First-principles data

According to HSE06@PBE, K3TaNb2O9 (space group #8) (-2% biaxial strain parallel to (100)) has a calculated E_gap of 3.85 eV.
At the GW (G0W0@PBEsol) level, WMoSeTe3 (space group P3m1) (+0.5% biaxial strain in the (0001) plane) shows a calculated E_gap of 0.91 eV.
At the r2SCAN level, Y2ScAlN4 (space group #160) shows a mean atomic volume of 12.2 Å³ per atom.
At the PET-OMat-S (machine-learned potential) level, ZrPdSi2 (space group Pmn21) (remark: without LO-TO splitting) shows a highest Γ-point phonon frequency of 349 cm-1.
At the revPBE level, YGaAlN3 (space group #1) (remark: doubtful: it includes the strain energy of another functional's geometry) shows an enthalpy of formation of -0.90 eV per atom.
According to PBEsol, hexagonal WSi2 (remark: without LO-TO splitting) has a highest Γ-point phonon frequency of 420 cm-1. As measured, WSi2 (I4/mmm) has a highest zone-centre phonon of 450 cm⁻¹ (film, Raman scattering).
According to PBEsol, Cd2ZnS2Se (space group #44) (uniaxial strain ε = -1.2% along [010]) (remark: without LO-TO splitting) has a highest Γ-point phonon frequency of 310 cm-1.
According to HSE06@PBE, a sheet of GeSb2Se4 has a calculated Eg^dir of 0.759 eV.
According to HSE03, CuMnO2 (space group #2) (P = 4.5 GPa) has a maximum local spin moment of 3.759 μ_B. In the lab, CuMnO2 (triclinic, magnetically ordered, P-1) at ambient pressure shows an ordered moment of 3.05 μB (powder, for Mn, earlier neutron diffraction).
According to PBEsol, GaInSb2 (space group #156) (remark: doubtful) has a density of states N(E) averaged over approximately EF ± 0.2 eV of 0.025 states/eV per atom.
At the PBE level, YN (space group #225) (cell parameters taken from ScN) shows a G_Hill of 191.0 GPa, a VRH-averaged elastic modulus E of 494.5 GPa, a second-order elastic constant C11 of 865.5 GPa, a second-order elastic constant C12 of 170.0 GPa, a second-order elastic constant C44 of 124.8 GPa and a νH of 0.295.
At the HSE06@PBE level, Al3B5N8 (space group #6) (P = 2 GPa) shows a calculated E_gap of 2.73 eV.
According to r2SCAN, body-centered cubic Rb has a density of states N(E) averaged over approximately EF ± 0.2 eV of 0.822 states/eV per atom and an average electron speed at the Fermi level of 8.247 10⁵ m/s.
At the PET-OMat-S (machine-learned potential) level, SiGe (space group #51) (remark: without LO-TO splitting) shows a highest Γ-point phonon frequency of 469 cm-1. Measurements on Si0.5Ge0.5 (diamond-type random alloy, Fd-3m) find a highest zone-centre phonon of 490 cm⁻¹ (film, 300 K, Raman scattering).
At the LDA level, Si3Ge2Sn (space group #156) shows a calculated Eg^dir of 0.158 eV.
According to LDA, AlSb (space group F-43m) has a bulk elastic modulus of 57 GPa. In experiments on it, the bulk modulus is 59.3 GPa (single crystal, 300 K).